DFT results

orthorhombic Ti$_{2}$MoN$_{3}$ (space group Immm), at 3 GPa by DFT (LDA) → theoretical band gap 0.00 eV
hexagonal Sr$_{5}$Ga$_{5}$Sn (space group P$\bar{6}$m2) by PET-MAD-S 1.6 (machine-learned potential) → stiffness matrix element C44 25.42 GPa, Hill-averaged Poisson ratio 0.231, longitudinal wave speed c$_{L}$ in a polycrystal 3.762 km s⁻¹, polycrystalline transverse sound velocity 2.226 km s⁻¹, Debye temperature from elastic constants 242.8 K
LaPtGe2 (space group Cmcm) by DFT (PBEsol) → volume 20.6 Å³/atom
tetragonal HfTaO$_{4}$ (space group P$\bar{4}$2$_{1}$m) by HSEsol → theoretical band gap 0.00 eV
GeSi5 (space group C222), +3% biaxial strain in the (001) plane, other dimensions held by DFT (r2SCAN) → direction-averaged hole mass m$_{h}$ (harmonic mean) 0.195 m₀, strain energy E$_{s}$ 23.61 meV/atom, mean biaxial stress (tension positive) 5.825 GPa
trigonal MgZn$_{2}$F$_{6}$ (space group P$\bar{3}$1m) by CHGNet 0.3.0 (machine-learned potential) → incompressibility 92 GPa
tetragonal Ni$_{2}$CuSb (space group P4/mmm) by DFT (r2SCAN) → stiffness matrix element C13 137.9 GPa, stiffness matrix element C33 220.0 GPa, stiffness matrix element C44 73.31 GPa, Hill-averaged Poisson ratio 0.344, longitudinal wave speed c$_{L}$ in a polycrystal 4.995 km s⁻¹, polycrystalline transverse sound velocity 2.434 km s⁻¹
tetragonal SrNiGa$_{6}$ (space group P4/mmm) by hybrid DFT (HSE06) → theoretical band gap 0.00 eV
orthorhombic TaCoIrNi (space group Pmmm) by OFR2 (remark: doubtful: it includes the strain energy of another functional's geometry) → formation energy per atom -0.44 eV/atom
tetragonal Cs$_{2}$TeO$_{2}$F$_{4}$ (space group I4/mmm) by SevenNet-0 (machine-learned potential) → volume 23.2 Å³/atom
orthorhombic Sc$_{4}$CSeS$_{2}$ (space group Fmmm) by DFT (LDA) → density of states within about 0.4 eV of the Fermi energy 0.378 states/eV per atom
monoclinic Zr$_{3}$Nb$_{2}$C$_{4}$ (space group C2/m) by MS-B86bl → density of states within about 0.2 eV of the Fermi energy 0.294 states/eV per atom
LiNb13O33 (space group C2/m), +1.5% shear strain between [100] and [010] by r2SCAN+D3(BJ) (remark: doubtful: the cells may differ in a second way, such as a distortion that only some of them made, so their differences needn't come from the stated change) → electron band mass 0.88 m₀
cubic V$_{6}$AgAu (space group Pm$\bar{3}$) by DFT (LDA) (remark: doubtful: it includes the strain energy of another functional's geometry) → formation energy per atom 0.11 eV/atom
orthorhombic ordered Mg$_{3}$PdAl$_{0.5}$Ga$_{0.5}$ (space group Pmm2) by DFT (r2SCAN) → density of states within about 0.2 eV of the Fermi energy 0.344 states/eV per atom
cubic TiFe$_{4}$Ir (space group F$\bar{4}$3m), under uniaxial strain of -1.2% in the [001] direction by DFT (PBEsol) → strain energy E$_{s}$ 1.332 meV/atom, uniaxial normal stress (compression negative) -2.834 GPa
tetragonal Sr$_{2}$Au$_{3}$AlGe$_{4}$ (space group P$\bar{4}$m2) by LAK (remark: doubtful: it includes the strain energy of another functional's geometry) → formation energy per atom -0.40 eV/atom
tetragonal Sc$_{5}$Co$_{4}$Sb (space group P4/mmm), ferromagnetically ordered by DFT (PBEsol) → density of states within about 0.4 eV of the Fermi energy 0.562 states/eV per atom, spin polarization near the Fermi level 2.64 %, largest local spin magnetic moment μ$_{spin}$ 0.363 μB
orthorhombic YTa$_{3}$O$_{9}$ (space group Pnma) by MACE-MPA-0+D3(BJ) (machine-learned potential) → volume 11.8 Å³/atom
trigonal ordered GaTe$_{0.5}$S$_{0.5}$ (space group P$\bar{3}$m1), under uniaxial strain of +0.8% in the [1$\bar{1}$00] direction by BEEF-vdW → strain energy E$_{s}$ 0.209 meV/atom, uniaxial normal stress (compression negative) 0.456 GPa
CuGaSb (space group I4mm) by PET-MAD-S 1.6 (machine-learned potential) (remark: doubtful: it includes the strain energy of another functional's geometry) → formation energy per atom 0.25 eV/atom
rhombohedral Fe$_{3}$Co$_{2}$Sn$_{3}$ (space group R3m), at 3 GPa by DFT (PBEsol) → density of states within about 0.2 eV of the Fermi energy 0.539 states/eV per atom, spin polarization near the Fermi level 13.94 %, largest local spin magnetic moment μ$_{spin}$ 2.718 μB
trigonal Mg$_{2}$Al$_{2}$S$_{3}$Te$_{2}$ (space group P$\bar{3}$m1) by r2SCAN+D3(BJ) → direction-averaged hole mass m$_{h}$ (harmonic mean) 0.366 m₀
Cd2SnMg2Se5 (space group I4mm) by DFT (PBEsol) → density of states within about 0.2 eV of the Fermi energy 0.146 states/eV per atom
monoclinic zirconium trisulphide (space group P2$_{1}$/m), under uniaxial strain of -1.5% in the [001] direction by HSE06+D3 → theoretical smallest direct gap 2.061 eV, direction-averaged hole mass m$_{h}$ (harmonic mean) 0.775 m₀, strain energy E$_{s}$ 0.582 meV/atom, uniaxial normal stress (compression negative) -0.494 GPa [experimental value: unstrained ZrS3 (P21/m): hole mass = 0.49 m_e (along a, nano-ARPES); unstrained ZrS3 (ZrSe3 type, P21/m): smallest direct gap = 2.57 eV (single crystal, E perpendicular to b, optical absorption)]
YHf3N4 (space group P63/mmc) by PET-OMAD-S (machine-learned potential) → volume 12.0 Å³/atom
monoclinic ordered RbTe$_{0.75}$Se$_{0.25}$ (space group Pm) by DFT (r2SCAN) → onset energy of strong light absorption (abs. coeff. 10/μm) 1.878 eV, reflectance R at λ = 589 nm 28.72 %, n at 589 nm 2.689, n at 193 nm 1.563, k (193 nm) 1.601
trigonal MgHg$_{2}$SSe$_{2}$ (space group P3m1) by r2SCAN+rVV10 (remark: doubtful: it includes the strain energy of another functional's geometry) → formation energy per atom -0.55 eV/atom
tetragonal ZnY$_{2}$Pd$_{3}$ (space group P4/mmm), +2% (001) biaxial strain, out-of-plane dimension fixed by DFT (LDA) (remark: doubtful: the k-mesh, or the interpolation on it, may be too coarse) → density of states within about 0.2 eV of the Fermi energy 0.493 states/eV per atom, strain energy E$_{s}$ 11.30 meV/atom, mean biaxial stress (tension positive) 4.863 GPa
monoclinic PtVMoTe$_{6}$ (space group Cm) by r2SCAN+rVV10 → ρ$_{calc}$ 8.045 g/cm³, average nearest-neighbor distance ⟨d$_{NN}$⟩ 2.673 Å, lattice parameter a 14.16 Å, b 3.688 Å, unit cell dimension c 9.102 Å, ∠(a, c) of the conventional cell 105.8 degrees
Au7AgCoSn3 (space group Imm2) by optB88-vdW → largest local spin magnetic moment μ$_{spin}$ 1.216 μB
monoclinic Sr$_{3}$Al$_{2}$In$_{4}$ (space group C2/m) by PET-OMat-S (machine-learned potential) → incompressibility 36 GPa